Simulation summary

At the r2SCAN meta-GGA level, K4Cd4W3MoTe8Cl12 (R3) shows a magnetic moment of 0.00 μB per atom.

According to r2SCAN meta-GGA, V6NiSi (Pm-3) has a volume of 12.7 Å³ per atom.

At the Boltzmann transport at a constant relaxation time (r2SCAN's bands fitted to HSE06's, with spin-orbit coupling) level, orthorhombic GeSbSe (Pnna) (temperature: 600, bands: hse06, doping: 19) shows a Seebeck coefficient with 10¹⁹ holes per cm³ at 600 K from the bands alone of 493 μV/K, a conductivity mass with 10¹⁹ holes per cm³ at 600 K of 1.40 mₑ, a complexity factor with 10¹⁹ holes per cm³ at 600 K of 2.1, a peak power factor with holes at 600 K for 10 fs of 22.6 μW/(cm K²), a peak power factor with holes at 600 K for 10 fs along the best axis of 28.6 μW/(cm K²) and a ratio of the best axis's peak power factor with holes at 600 K to the worst axis's at that doping of 1.6.

According to HSE06 hybrid DFT, cubic K<sub>4</sub>Tl<sub>4</sub>Al<sub>6</sub>Si<sub>6</sub>O<sub>24</sub>ClF (P23) has a calculated least direct gap of 5.25 eV.

According to r2SCAN meta-GGA, tetragonal Ni<sub>3</sub>Sb (I4/mmm) has a density of 9.81 g/cm³, a cohesive energy of 4.20 eV/atom and a states at Fermi level of 0.355 per eV per atom.

At the r2SCAN meta-GGA level, a (221) slab of cubic Zr<sub>6</sub>InSb (Pm-3) shows a surface energy of 1.56 J/m².

At the r2SCAN+rVV10 level, monoclinic GaAlSe<sub>3</sub> (Cm) shows a magnetic moment of 0.00 μB per atom.

At the r2SCAN meta-GGA level, LiNbO3-type zinc metagermanate (R3c) shows a density of 6.52 g/cm³ and a cohesive energy of 4.47 eV/atom.

At the r2SCAN meta-GGA level, rhombohedral Sc<sub>2</sub>PS (R-3m) shows a resistivity at 300 K of a square wire 8 nm wide in r2SCAN of 31.5 μΩ cm.

At the HSEsol level, half-Heusler yttrium platinum antimonide shows a formation energy of -1.45 eV per atom.

According to r2SCAN+D3, orthorhombic SbICl<sub>2</sub> (Pnma) has a lattice energy of 78.7 kJ/mol and a lattice energy without the dispersion term of 38.2 kJ/mol.

According to r2SCAN+rVV10, RuIr3In4 (Im-3m) has a formation energy of -0.15 eV per atom.

At the strained cells' stresses (r2SCAN) level, monoclinic LaIn<sub>3</sub>S<sub>6</sub> (P2<sub>1</sub>/m) shows a longitudinal modulus, as AMSET was given it of 105 GPa.

At the r2SCAN+U level, monoclinic LiMnF<sub>3</sub> (Pc) shows a largest atomic moment of 4.22 μB, a magnetisation of 0.00 T and a lead of parallel spins over the best other order of -13 meV per magnetic atom.

According to r2SCAN meta-GGA, cubic In<sub>4</sub>Ge<sub>4</sub>O<sub>13</sub>F (F-43m) has a width of the clear window above the lowest plasmon of 3.98 eV, a width of the hyperbolic range of photon energy of 0.00 eV, a chroma C* of 11, a lightness L* of 33, a redness a* of -4 and a yellowness b* of -10.

According to r2SCAN meta-GGA, tetragonal FeBe<sub>4</sub> (I4/m) has a formation energy of -0.05 eV per atom.

According to Boltzmann equation in r2SCAN, triclinic Y<sub>3</sub>AgCuAuTe<sub>6</sub> (P1) has a mean width of the phonons, as a share of their frequency, at 300 K by the Boltzmann equation in r2SCAN of 8.34 %.

At the Eliashberg theory (on r2SCAN's linear response, with PBEsol's spin-orbit correction) level, cubic Mg<sub>4</sub>RhPt<sub>6</sub>As<sub>6</sub> (Im-3m) (spin-orbit: if heavy) shows a superconducting temperature by isotropic Eliashberg theory of 3.6 K, a superconducting temperature by anisotropic Eliashberg theory in r2SCAN, with any correction for spin-orbit coupling of 4.0 K, an electron-phonon coupling λ of 0.84, a logarithmic mean energy of the phonons that couple in r2SCAN, with any correction for spin-orbit coupling of 8.0 meV, a Sommerfeld coefficient γ in r2SCAN, with any correction for spin-orbit coupling of 24.44 mJ/(mol K²) and a London penetration depth without defects in r2SCAN, with any correction for spin-orbit coupling of 97 nm.

At the r2SCAN meta-GGA level, LiAlSi2O6 (C2/c) shows a bulk modulus of 147 GPa. In the lab, LiAlSi2O6 (C2/c) shows a bulk modulus of 138.3 GPa (low-pressure clinopyroxene C2/c, single crystal, single-crystal X-ray diffraction compression).

According to r2SCAN meta-GGA, monoclinic Sr<sub>2</sub>CeHfO<sub>6</sub> (P2<sub>1</sub>/c) has a shear modulus of 68 GPa and a Young's modulus of 175 GPa.

At the r2SCAN+U level, trigonal Mn<sub>2</sub>PdO<sub>6</sub> (P-31m) shows a formation energy of -1.36 eV per atom.

According to r2SCAN+rVV10, GaGeAs (P3m1) has a density of 5.32 g/cm³, an energy above competing phases of 19 meV/atom and a cohesive energy of 3.66 eV/atom.

At the Boltzmann equation in PET-MAD, on a structure that the potential relaxed and DFT didn't level, rhombohedral Ca<sub>2</sub>MgB<sub>3</sub>C<sub>3</sub>Bi (R3) (temperature: 300) shows a mean width of the phonons, as a share of their frequency, at 300 K by the Boltzmann equation in a learned potential of 17.39 %.

According to r2SCAN+rVV10, a (111) slab of orthorhombic TlCdAsSe<sub>3</sub> (Pmn2<sub>1</sub>) has a surface energy of 0.35 J/m².

According to r2SCAN+U, Ti2NbO3 (P-62m) has a magnetic moment of 0.00 μB per atom.

According to r2SCAN meta-GGA, monoclinic Cs<sub>4</sub>K<sub>2</sub>Ti<sub>2</sub>O<sub>7</sub> (P2<sub>1</sub>/c) (temperature: 300) has a lattice thermal conductivity along c at 300 K by the Boltzmann equation in r2SCAN of 0.54 W/(m K).

At the DFT (PBEsol) level, orthorhombic TaW<sub>2</sub>B (Cmcm) shows a shear modulus of 183 GPa and a Young's modulus of 459 GPa.

At the HSE06 hybrid DFT level, rhombohedral Pb<sub>7</sub>Mn<sub>2</sub>Si<sub>6</sub>O<sub>21</sub> (R32) shows a calculated band gap of 3.59 eV.

At the DFT-LDA level, cubic Li<sub>2</sub>NiSi (F-43m) (compare: mixture) shows a calculated band gap in LDA of 0.00 eV.

According to HSE06+D3, monoclinic WOCl<sub>2</sub> (tungsten(IV) oxydichloride) (C2/m) has a formation energy of -1.28 eV per atom. In the lab, WOCl2 (phase not stated) shows a formation enthalpy of -648 kJ/mol (298 K).

According to r2SCAN meta-GGA, HfSn(BO3)2 (P-1) (temperature: 300) has a lattice thermal conductivity along c at 300 K by the Boltzmann equation in r2SCAN of 1.43 W/(m K).

At the DFT (PBEsol) level, a (301) slab of V-phase Sc<sub>2</sub>AlSi<sub>2</sub> shows a surface energy of 1.58 J/m².